DFT results

Within DFT (PBEsol), chalcopyrite CdSiP<sub>2</sub> (remark: the highest polar mode's) is found to have a TO phonon frequency at Γ of 476 cm-1.
B2 GdRh was studied in revPBE+D3, where its E<sub>form</sub> equals -0.78 eV atom⁻¹. In the lab, it shows a formation enthalpy of -140 kJ/mol (give or take 0.022, by direct synthesis calorimetry).